Calculated properties

* Pb$_{2}$HgS$_{3}$ (C2/m, No. 12), (1 0 0) face, 12.0 Å film: r²SCAN ionization energy 4.7 eV
* MnFe2PdNi2 (P4mm), (110) surface, 5.5 Å film: r²SCAN work function 4.5 eV
* Hf$_{4}$Ir$_{3}$RhCo$_{4}$Ga$_{4}$ (P$\bar{4}$3m, No. 215): PBEsol calculated band-gap energy 0.0 eV
* SnSi3C (R3m), neutral Si vacancy (site 6 of 6), 40-atom cell, from the pure elements: r²SCAN formation energy E$_{f}$ -0.6 eV
* CsCaHClF (Pmmm): HSE06 (remark: doubtful: the cell and its end members may not have kept one structure) formation energy referenced to the P4/mmm phases of CsCaHF$_{2}$ and CsCaHCl$_{2}$ 45.54 meV atom⁻¹
* ZrTi$_{2}$SnSe$_{8}$ (P2/m, No. 10): rev-vdW-DF2 formation energy from the elements -0.9 eV per atom
* K4Ag3AuC8 (Fmmm): HSE06 (remark: doubtful) directional harmonic mean hole mass ⟨1/m$_{h}$*⟩⁻¹ 1.014 m₀
* CrCo$_{8}$ (I4/mmm, No. 139): MACE-MPA-0 (machine-learned potential) atomic volume 11 A^3/atom
* Mn3C2 (R-3c): MS0 (remark: doubtful: it includes the strain energy of another functional's geometry) formation energy from the elements 0.1 eV per atom
* Ta$_{5}$Mo$_{2}$ (I4/mmm, No. 139), (1 0 1) face, 9.6 Å film: MACE-MPA-0 (machine-learned potential) γ$_{surf}$ 2.9 J m-2
* Ti5Ge3 (P63/mcm): AM05 average DOS within approximately ±0.4 eV of the Fermi level 0.769 states/eV per atom
* ferroelectric LiTaO$_{3}$, Te at the Ta position, 7.14% Te: HSE06 calculated widest gap in the density of states around E$_{F}$ 2.954 eV, calculated E$_{gap}$ (HOMO-LUMO) 1.174 eV, total spin moment per cell 1 μB, maximum local spin moment 0.174 μB [experimental value: undoped LiTaO3 (R3c): band gap 4.7 eV]
* 4H-ZnS (P63mc), Zr substituting for Zn (site 2 of 2), 1 in 16: PBEsol (remark: doubtful: the moment doesn't fit the electron count, so bands are partly filled on this k-mesh) total spin moment per cell 1.889 μB, maximum local spin moment 0.828 μB
* CdZn3Te4 (R3m), Ga substituting for Cd, 1 in 4: r²SCAN calculated widest gap in the density of states around E$_{F}$ 0.987 eV, calculated E$_{gap}$ (HOMO-LUMO) 0.000 eV
* Pd2CuSn (P4/mmm), Pb substituting for Sn, 25% Pb: TM average DOS within approximately ±0.4 eV of the Fermi level 0.389 states/eV per atom
* W$_{3}$Ag (Immm, No. 71), (0 1 0) face, 6.6 Å film: optB88-vdW (remark: doubtful: it includes the strain energy of another functional's geometry) γ$_{surf}$ 2.6 J m-2
* CoPt$_{4}$Ni$_{4}$ (I4/mmm, No. 139), (1 0 0) face, 4.0 Å film: HSE06 (remark: doubtful: it includes the strain energy of another functional's geometry) γ$_{surf}$ 1.8 J m-2
* Fr3FeF6 (Fm-3m), (110) surface, 6.8 Å film: r2SCAN+rVV10 total magnetic moment per atom 0.5 μB per atom
* PtS (P4$_{2}$/m, No. 84), Mg at the Pt position (site 3 of 3), 1 in 16: rVV10 (remark: doubtful: it includes the strain energy of another functional's geometry) substitution energy -1.8 eV
* InGaAl2Se6 (Cm): LDA (remark: doubtful: it includes the strain energy of another functional's geometry) formation energy referenced to the Cmc21 phases of InAlSe$_{3}$ and GaAlSe$_{3}$ 3.068 meV atom⁻¹
* trigonal Se (P3121): HSE06+D3(BJ) calculated widest gap in the density of states around E$_{F}$ 1.628 eV, calculated E$_{gap}$ (HOMO-LUMO) 1.628 eV [experimental value: band gap 1.74 eV (hexagonal, 300 K)]
* tolbachite (CuCl$_{2}$), 2D form, 1 layer: r2SCAN+D3(BJ) maximum local spin moment 0.552 μB
* Sr2Rh3PtGa4 (P-4m2), neutral Ga vacancy (site 2 of 3), 30-atom cell: HSE06 average DOS within approximately ±0.4 eV of the Fermi level 0.288 states/eV per atom
* Ca2Ge3O8 (C2/m), (110) surface, 15.4 Å film: PBEsol electron affinity χ 3.6 eV
* Al2Se5 (C2/m): TASK conduction-band effective mass 0.41 m₀
* Ag$_{3}$AsSe$_{4}$ (P$\bar{4}$3m, No. 215), neutral Ag on the Se site, 32-atom cell: r2SCAN-L average DOS within approximately ±0.4 eV of the Fermi level 0.348 states/eV per atom
* Zr5Ga4 (P63/mcm), Na substituting for Zr (14-fold site), 1 in 20: HSE06 substitution energy 2.1 eV
* Te$_{2}$As$_{2}$S (P$\bar{1}$, No. 2): HSE06+D3(BJ) calculated E$_{g}$ (direct) 0.545 eV
* NiAgCu$_{2}$ (I4/mmm, No. 139), (1 0 0) face, 3.7 Å film: PBEsol+DMFT largest persistent d-electron local moment in the paramagnet 0.334 μB, maximum instantaneous local moment of a d shell 0.968 μB, QP mass enhancement 1.791
* Nb$_{3}$VN$_{4}$ (P3m1, No. 156), (11$\bar{2}$0) face, 4.7 Å film: HSE12+SOC (remark: doubtful: it includes the strain energy of another functional's geometry) γ$_{surf}$ 1.2 J m-2
* SrNi$_{2}$Ge (P6$_{3}$/mmc, No. 194), Pd at the Ni position, 1 in 16: PBEsol substitution energy -0.3 eV
* InI$_{2}$ (Pnna, No. 52): HSE06 cell parameter a 8.590 Å, b-axis length 11.34 Å, c-axis lattice parameter 11.57 Å, mass per unit volume 4.343 g/cm^3, average nearest-neighbor distance 2.867 Å, minimum nearest-neighbour distance 2.736 Å [experimental value: a = 8.425, b = 10.969, c = 11.162 Å (diffraction, on the paper's own axes), density 4.71 g/cm³ (298 K)]